Computed values

According to HSE, marcasite FeS₂ (space group #58) has a calculated energy band gap of 2.24 eV.
According to HSE, RbKZrF₆ (rubidium potassium zirconium fluoride) (space group #163) has a calculated energy band gap of 9.05 eV.
According to HSE, C₈H₁₄N₄NiO₈ (space group #15) has a calculated energy band gap of 4.68 eV.
At the r²SCAN level, V₅Ge₃B (space group #193) shows a calculated energy band gap of 0.00 eV.
At the r²SCAN level, Ba₆Ag₅Zn intermetallic (space group #65) shows a calculated energy band gap of 0.00 eV.
At the HSE level, C₁₀H₁₀FeN₁₂O₂ (space group #14) shows a calculated energy band gap of 2.63 eV.
At the r²SCAN level, SrLa₇ intermetallic (space group #225) shows a calculated energy band gap of 0.00 eV.
At the HSE level, NiSn(SO₄)₂ (space group #12) shows a calculated energy band gap of 5.00 eV.
At the r²SCAN level, Sc₅HfZn₄ intermetallic (space group #123) shows a calculated energy band gap of 0.00 eV.
According to HSE, BaHf4(PO4)6 (space group R-3) has a calculated energy band gap of 7.01 eV.
At the r2SCAN+rVV10 level, Sn(SeO₃)₂ (space group #146) shows a calculated energy band gap of 3.61 eV.
At the r²SCAN level, Ca3VPd12 (space group P4/mmm) shows a calculated energy band gap of 0.00 eV.
According to HSE, Eu₃SbBr₃ (space group #221) has a calculated energy band gap of 0.90 eV.
According to GW (G₀W₀@r2SCAN), Ba₂FeRuO₆ (barium iron ruthenium oxide) (space group #225) has a calculated energy band gap of 1.63 eV.
At the r²SCAN level, YAlB₄ (yttrium aluminum boride) (space group #65) shows a calculated energy band gap of 0.00 eV.
According to HSE, Li₄AlRh₃O₈ (lithium aluminum rhodium oxide) (space group #166) has a calculated energy band gap of 3.36 eV.
At the HSE level, CoMnTe (space group Cmcm) shows a calculated energy band gap of 0.00 eV.
According to HSE, NaYbSe₂ (sodium ytterbium selenide) (space group #166) has a calculated energy band gap of 1.50 eV. In experiments on NaYbSe2 (R-3m), the optical gap is 1.9 eV (roughly, at an unstated temperature, by optical absorption).
According to HSE, NbIrGe (niobium iridium germanide) (space group #62) has a calculated energy band gap of 0.00 eV.
At the r2SCAN+U level, Ba₈CoTi₃Si₈O₃₂ (space group #75) shows a calculated energy band gap of 1.88 eV.
According to HSE, BaAg₂VSeS₃ (space group #1) has a calculated energy band gap of 0.38 eV.
At the HSE level, Na₃GaSe₃ (sodium gallium selenide) (space group #14) shows a calculated energy band gap of 3.23 eV.
According to HSE, Sc₄SeS₃ (space group #194) has a calculated energy band gap of 0.00 eV.
At the r²SCAN level, LuCo2Ge2 (space group I4/mmm) shows a calculated energy band gap of 0.00 eV.